Simulation summary

| Compound | Space group | Method | QP energy gap at the vertex-corrected QSGW level [eV] | Smallest direct gap in vertex-corrected quasiparticle self-consistent GW [eV] | observed |
|---|---|---|---|---|---|
| chalcopyrite ZnSiAs2 | I-42d | QSGW with the vertex | 2.03 | 2.03 | band gap = 1.7 eV (chalcopyrite, 298 K), smallest direct gap = 2.12 eV (300 K, reflectance spectra) |
| BeSnP2 | I-42d | QSGW with the vertex | 1.88 | 1.98 | - |
| trigonal InGeSe3 | P-31m | QSGW with the vertex | 1.87 | 2.16 | - |
| chalcopyrite MgGeAs2 | - | QSGW with the vertex | 1.86 | 1.86 | - |
| orthorhombic ScGaN2 | Pmc2_1 | QSGW with the vertex | 4.21 | 4.23 | - |
| Mg2Cd3TeS4 | I-4m2 | QSGW with the vertex | 2.40 | 2.54 | - |
| orthorhombic K2SiAs2 | Ibam | QSGW with the vertex | 2.30 | 2.72 | - |
| rutile SnO2 | - | QSGW with the vertex | 4.10 | 4.10 | band gap = 3.8 eV (rutile, powder, UV-vis-NIR diffuse reflectance), band gap = 3.6 eV (tetragonal) |
| orthorhombic Sr2Si | - | QSGW with the vertex | 0.89 | 0.89 | - |
| trigonal MgZn2P2 | P-3m1 | QSGW with the vertex | 1.50 | 2.36 | - |
| orthorhombic SbAsS3 | Pnma | QSGW with the vertex | 1.27 | 1.27 | SbAsS3 (amorphous): optical gap = 1.93 eV (film, 298 K, indirect allowed Tauc fit, as-prepared, optical transmission) |
| MgHgSe2 | I-42d | QSGW with the vertex | 2.26 | 2.26 | - |
| rock-salt PbTe | Fm-3m | QSGW with the vertex | 1.24 | 1.24 | band gap = 0.31 eV (direct), smallest direct gap = 0.32 eV (rocksalt, 300 K) |
| SrCa2P2 | P-3m1 | QSGW with the vertex | 2.82 | 3.13 | - |
| α-ZnCl2 | - | QSGW with the vertex | 7.24 | 7.24 | - |
| rhombohedral In3AsS3 | R3m | QSGW with the vertex | 0.79 | 0.79 | - |